PbSb2Te4 (space group R-3m) / vdW-DF-cx / energy of formation: -0.18 eV per atom
Sc-Mg-Ni compound Sc$_6$MgNi$_2$ (space group Immm, #71) / r2SCAN meta-GGA / width of the hyperbolic range of photon energy: 0.00 eV / chroma C*: 2 / lightness L*: 77 / redness a*: 1 / yellowness b*: 1 / least plasma energy over polarisations: 1.34 eV
fcc La (space group Fm-3m) / r2SCAN meta-GGA / energy of formation: 0.01 eV per atom
In$_2$Te$_2$S (space group R3m, #160) / r²SCAN+rVV10 / bulk modulus: 28 GPa
LaMg4Ni (space group Pmma) / phonons alone in r²SCAN, at 300 K / mean free path of electrons at 300 K in r2SCAN, with any correction for spin-orbit coupling: 4.6 nm / phonon-limited resistivity at 300 K: 42.46 μΩ cm
B$_6$P (space group R$\bar{3}$m, #166), (01$\bar{1}$2)-oriented surface / r2SCAN meta-GGA / surface energy: 2.71 J/m²
Cu$_2$BeGeS$_4$ (space group I$\bar{4}$, #82), temperature: 600, bands: hse06, carriers: electrons, doping: 19 / phonons at Γ and the response to a field (r²SCAN) / static permittivity, as AMSET was given it: 9.8 / polar phonon's effective energy: 48 meV
Cd2Sn2Bi3P (space group C2) / r²SCAN+rVV10 / volume: 33.8 Å³ per atom
Er2NiSn6 (space group Cmmm), (151) surface, no spin / r2SCAN meta-GGA / surface energy: 0.90 J/m²
Ti$_5$ON$_4$ (space group Immm, #71) / r2SCAN meta-GGA / energy of formation: -2.08 eV per atom
Hf-Ta-Pd compound HfTaPd$_6$ (space group P4/mmm, #123), gap: HSE06, wavelength: 365, period: 100, width: 30, height: 150 / PBEsol, with independent particles / film's refractive index n at 365 nm: 3.70 / film's extinction coefficient k at 365 nm: 3.81
potassium silicide K$_4$Si$_{23}$ (space group Pm$\bar{3}$n, #223) / r2SCAN meta-GGA / share of the positive part of the expansion at 300 K that modes with a negative Grüneisen parameter cancel, by r2SCAN: 0.00 % / mean linear thermal expansion at 300 K in the full quasi-harmonic approximation by r2SCAN: 9.5 10⁻⁶/K
perovskite LaZrO$_2$N / r2SCAN meta-GGA / bulk modulus: 182 GPa
silver tin telluride Ag$_3$SnTe$_3$ (space group R$\bar{3}$, #148) / r2SCAN meta-GGA / density: 7.06 g/cm³ / energy above competing phases: 34 meV/atom / cohesive energy: 2.79 eV/atom / states at Fermi level: 0.27 per eV per atom
CdIn$_2$GeN$_4$ (space group Pmn2$_1$, #31) / HSE06+D3 / energy of formation: -0.05 eV per atom
gallium niobium selenide GaNb$_4$Se$_8$ (space group F$\bar{4}$3m, #216), compare: mixture / RPBE / volume in RPBE: 23.20 Å³ per atom / formation energy in RPBE: -0.749 eV per atom / largest moment on an atom in RPBE: 0.00 μB [expt.: volume 21.76 Å³/atom (diffraction)]
Tm-Rh-Cd compound Tm$_3$Rh$_4$Cd (space group R$\bar{3}$m, #166), (11$\bar{2}$0)-oriented surface / r2SCAN meta-GGA / surface energy: 1.55 J/m²
Co5GaB2 (space group Immm) / r²SCAN, for the best-conducting or the mean polarisation (remark: above a zero of ε1 at 2.99 eV that is too damped to count) / energy of the lowest plasmon for the best-conducting or the mean polarisation: 14.41 eV
beta1-Ni$_3$Si / GGA-PBEsol / resistivity at 300 K of a square wire 8 nm wide: 63.6 μΩ cm
Cu2CdGeTeS3 (space group Cm), temperature: 600, carriers: holes, doping: 19 / strained cells' stresses (r²SCAN+rVV10) / longitudinal modulus, as AMSET was given it: 107 GPa
TlAgCdTe3 (space group Cm) / Boltzmann equation in r²SCAN (remark: without scattering by electrons) / ratio of the best direction's lattice thermal conductivity to the worst's at 300 K by the Boltzmann equation in r2SCAN: 1.15 / lattice thermal conductivity in its worst direction at 300 K by the Boltzmann equation in r2SCAN: 1.64 W/(m K) / mean lattice thermal conductivity in r2SCAN at 300 K: 1.78 W/(m K)
SrNb2Sb2O9 (space group I4/mmm) / HSE06 hybrid DFT / calculated least direct gap: 3.34 eV / density: 6.09 g/cm³ / energy above competing phases: 152 meV/atom
barium palladium germanide BaPd$_3$Ge (space group Imma, #74) / r²SCAN with the coupling to phonons / Sommerfeld coefficient γ in r2SCAN, with any correction for spin-orbit coupling: 7.42 mJ/(mol K²)
Lu-Co-Be compound LuCo$_3$Be$_2$ (space group P6/mmm, #191), wavelength: 633, thickness: 10 / GGA-PBEsol / redness a* less yellowness b*: -10.1